DFT results

crystal, symmetry, case, theory, result, measured
(011̄8)-oriented Zr₃TiN₄ surface, No. 166, -, r²SCAN, work function 2.25 eV, -
Ba₃Cr₂WO₉, No. 194, -, r²SCAN, density 7.10 g/cm³; energy above competing phases -51 meV/atom; cohesive energy 5.96 eV/atom, -
CrS, No. 194, -, r²SCAN, volume 16.0 Å³/atom, volume 14.81 Å³/atom (diffraction)
CaAl₁₂Si₄O₂₇, No. 147, -, "diffusion Monte Carlo on cohesion (with LDA's fixed nodes, against r²SCAN+rVV10)", correction by diffusion Monte Carlo to the cohesive energy -0.12 eV per atom, -
Ta2CrB2, P4/mbm, -, r²SCAN, shear modulus 224 GPa; Young's modulus 536 GPa, -
(010)-oriented Co₃Ga₂Ge surface, No. 65, -, r²SCAN, work function 4.72 eV, -
ScInS3, Cmc21, -, "a photovoltaic cell's simulation (drift-diffusion, with HSE06's gap and AMSET on r²SCAN's bands)", cell efficiency under the laser at 405 nm 43.4 %; fill factor under the laser at 405 nm 78 %; short-circuit current per watt under the laser at 405 nm 275 mA/W; open-circuit voltage under the laser at 405 nm 2.04 V, -
Pd₂AgBi, No. 225, -, r²SCAN+rVV10, formation energy -0.20 eV/atom, -
CoGa₂O₄, No. 227, -, "PBEsol+DMFT at 600 K, paramagnetic", largest instantaneous local moment along one axis by DMFT 2.90 μB; paramagnet's largest lasting local moment along one axis by DMFT 2.87 μB; gap of the paramagnet by DMFT 3.95 eV, "optical gap 3.55 eV (single crystal, melt-grown bulk, ellipsometry)"
HfTaRe, P4/nmm, -, r²SCAN, bulk modulus 195 GPa, -
pyrite-type SiP2, Pa-3, -, r²SCAN, density 3.19 g/cm³; energy above competing phases 14 meV/atom; cohesive energy 3.96 eV/atom; states at Fermi level 0.12 per eV per atom, -
HgZn₂Te₃, No. 9, -, r²SCAN+rVV10, density 6.57 g/cm³; energy above competing phases 4 meV/atom; cohesive energy 2.34 eV/atom, -
chalcopyrite ZnGeSb2, I-42d, (110) surface, r²SCAN, surface energy 0.58 J/m2, -
NaLa2OsO6, P21/c, -, HSE06, largest atomic moment 1.43 μB; magnetisation 0.00 T; lead of parallel spins over the best other order -6 meV per magnetic atom, -
Sc2SeS, R3m, (01-12) surface, r²SCAN, surface energy 0.93 J/m2, -
NaSCN, No. 62, -, r²SCAN, shear modulus 7.9 GPa; Young's modulus 21 GPa, -
MgBe₂Te₃, No. 9, -, r²SCAN, bulk modulus 50 GPa, -
CuScSe₂, No. 62, -, r²SCAN+rVV10, magnetic moment 0.00 μB/atom, -
(100)-oriented CaLaAlO₄ surface, No. 107, -, r²SCAN, surface energy 1.39 J/m2, -
ZrVMo, Imma, -, r²SCAN, shear modulus 45 GPa; Young's modulus 123 GPa, -
ZrTiCo2, Fm-3m, -, r²SCAN, magnetic moment 0.46 μB/atom, -
AgMnAs₂O₇, No. 5, -, r²SCAN+U, formation energy -1.39 eV/atom, -
AlI₃, No. 12, -, HSE06, calculated band gap 4.07 eV, -
ThGeTe, No. 139, -, the RPA on the volume (on r²SCAN's orbitals), volume by the RPA 26.78 Å³ per atom, -
NbNiH₃, No. 63, -, r²SCAN, formation energy -0.19 eV/atom, -
Ba₄SbAsO, No. 107, -, r²SCAN+rVV10, volume 34.5 Å³/atom, -
Sc₄GeS₂, No. 141, -, r²SCAN, shear modulus 51.7 GPa; Young's modulus 131 GPa, -
barytocalcite BaCa(CO₃)₂, -, -, r²SCAN, density 3.70 g/cm³; energy above competing phases -3 meV/atom; cohesive energy 6.08 eV/atom, "density 3.72 g/cm³ (barytocalcite, X-ray density, X-ray cell)"
RbErS₂, No. 166, -, r²SCAN+rVV10, formation energy -2.18 eV/atom, -
IrSbTe, No. 198, -, "HSE06, with r²SCAN's spin-orbit correction", calculated band gap in the cell 1.23 eV, -
Ca₂AgGe₂, No. 12, -, the RPA on formation and cohesion (on r²SCAN's orbitals), cohesive energy by the RPA 3.24 eV per atom; formation energy by the RPA -0.523 eV per atom, -
Bi₂Sn₃Te₆, No. 166, -, HSE06, calculated least direct gap 0.56 eV, -